Calculated properties

In the lab, Mg0.25Zn0.75O (alloy, wurtzite, P63mc) shows a band gap of 3.8 eV (film, 300 K, optical absorption). When a P-for-O substitution (next to 2 Mg and 4 Zn) in cubic Zn3MgO4 (Pm-3m) (1 in 16) is calculated with LDA (VWN), the calculated widest gap near the Fermi level is 0.491 eV and the calculated gap between filled and empty levels is 0.000 eV.
When the (100) surface of tetragonal AgInTe2 (P-421m) (7.3 Å film) is calculated with r2SCAN+D3(BJ) (remark: doubtful: it includes the strain energy of another functional's geometry), the surface energy is 0.19 J/m².
When a Ge-for-Al substitution (site 3 of 4) in orthorhombic Al4InP3As2 (Imm2) (1 in 12) is calculated with vdW-DF-cx, the calculated widest gap near the Fermi level is 0.943 eV and the calculated gap between filled and empty levels is 0.000 eV.
We ran GGA-PBEsol on tetragonal Al5Cu2Rh5Ti2 (P4mm) and found that its lattice constant a is 2.944 Å, its lattice constant c is 21.69 Å, its density is 7.706 g/cm³, its mean distance to the nearest neighbour is 2.572 Å and its mean distance from Ti to its 14 nearest neighbours is 2.818 Å.
When Sb substituting for Te in Ti2CTe2 (I4/mmm) (1 in 10) is calculated with DFT-LDA (remark: doubtful: it includes the strain energy of another functional's geometry), the substitution energy is 0.86 eV.
In experiments on AlN (wurtzite, P63mc), the electron affinity is 1.9 eV (298 K). When the (110) surface of AlN (F-43m) (6.2 Å film) is calculated with GGA-PBE, the electron affinity is 3.27 eV.
We ran SevenNet-0 (machine-learned potential) on tetragonal ZrHfBa2O6 (P4/mmm) and found that its volume is 15.1 Å³ per atom.
When Sb substituting for Se in MnSe (C2/m) (under +2% of biaxial strain in the (11-20) plane, 1 in 18) is calculated with AM05 (remark: doubtful), the net spin moment of the cell is 0.001 μB and the largest spin moment on one atom is 4.086 μB.